DFT results

In experiments on MgSiO3 (Pnma), the formation enthalpy is -1445.1 kJ/mol (perovskite (orthorhombic), 298 K). Within SevenNet-0 (machine-learned potential), MgSiO3 perovskite is found to have a formation energy of -2.63 eV/atom.
rhombohedral MgZn2In2O6 in R3m, rhombohedral (+2.4% biaxial strain in the (0001) plane, other dimensions held) was studied in PBE, where its hole mass (harmonic mean over directions) equals 2.977 m_e, its energy relative to the unstrained cell equals 14.88 meV/atom and its mean in-plane stress, positive in tension equals 6.971 GPa.
Within RPBE, SiGe in P63/mmc is found to have a volume of 18.7 Å³/atom.
Within r²SCAN, WMoN2 in P3m1 (+1.5% biaxial strain in the (0001) plane, other dimensions held) is found to have a density of states within about 0.4 eV of the Fermi level of 0.385 states/eV per atom.
monoclinic Bi2Sb2S3Te3 in Cm, monoclinic (+0.75% uniaxial strain along [010]) was studied in PBE+D3(BJ) (remark: doubtful: the gap is so narrow that the bands may be crossed or inverted), where its calculated smallest direct gap equals 0.093 eV.
Within PBE, monoclinic YLuSi2O7 in C2, monoclinic is found to have a mean electron effective mass of 0.49 m_e.
NbW3S2Se6 in Cm was studied in GFN1-xTB (tight binding), where its volume equals 18.0 Å³/atom.
Within LDA, Hf2Sn2PI in P4mm (remark: doubtful) is found to have a density of states within about 0.2 eV of the Fermi level of 0.270 states/eV per atom.
cubic In4As3P in P-43m, cubic (+2.25% uniaxial strain along [001]) was studied in PBEsol, where its volume equals 27.7 Å³/atom.
Within PBE, monoclinic MnNiO2 in P2/m, monoclinic is found to have a density of states within about 0.4 eV of the Fermi level of 0.790 states/eV per atom and a largest spin moment on one atom of 4.217 μB.
Within r²SCAN, Nb2CGa MAX phase in P6_3/mmc, hexagonal is found to have a volume of 14.4 Å³/atom.
Within r²SCAN, monoclinic HfTaNb2N4 in P2/m, monoclinic (at 7.5 GPa) is found to have a longest distance from Hf to its first shell of neighbours of 2.183 Å and a change in volume of -2.257 %.
When unstrained TiRu (Pm-3m) is measured, the volume is 14.47 Å³/atom (diffraction). B2 TiRu (-1.2% uniaxial strain along [110]) was studied in PW91, where its volume equals 14.5 Å³/atom.
Within PBEsol, trigonal Cd6S5Se in P-3m1, trigonal is found to have an elastic constant C44 of 40.65 GPa, a Poisson's ratio (Hill average) of 0.308, a longitudinal speed of sound in a polycrystal of 4.566 km/s, a transverse speed of sound in a polycrystal of 2.407 km/s and an elastic Debye temperature of 294.4 K.
Within GFN1-xTB (tight binding), monoclinic Sn3Ge2Si in Cm, monoclinic is found to have a volume of 27.9 Å³/atom.
Within PBE, monoclinic Os3NiSb3As5 in Pm, monoclinic (-1% biaxial strain in the (001) plane) (remark: doubtful) is found to have a density of states within about 0.4 eV of the Fermi level of 0.270 states/eV per atom.
Within PBE, delafossite CuAlO2 in R-3m, rhombohedral is found to have a mean electron effective mass of 0.66 m_e.
Within r²SCAN, rhombohedral RuCoNi2Al4 in R-3m, rhombohedral is found to have a net magnetic moment of 0.20 μB/atom.
monoclinic YAl2N3 in P2_1/m, monoclinic (on the lattice of YSc2N3) was studied in r²SCAN, where its calculated band gap equals 2.50 eV.
Within PBEsol, monoclinic In3Al3P2As4 in Cm, monoclinic (+1.6% biaxial strain in the (010) plane) is found to have a volume of 25.0 Å³/atom.
Within rev-vdW-DF2, MnPS3 in C2/m (-1.5% uniaxial strain along [100]) is found to have a net magnetic moment of 0.00 μB/atom.
Zn2SnGeO6 in R3 (+0.75% biaxial strain in the (0001) plane) was studied in GLLB-SC, where its hole mass (harmonic mean over directions) equals 2.962 m_e.
cubic NaTaO3 in Pm-3m, cubic (at 16 GPa) was studied in PBE (remark: doubtful), where its mean electron effective mass equals 0.40 m_e.
Within SevenNet-0+D3(BJ) (machine-learned potential), rhombohedral In3GaO6 in R-3, rhombohedral (R-3 order with 12% unlike pairs) is found to have a volume of 12.2 Å³/atom.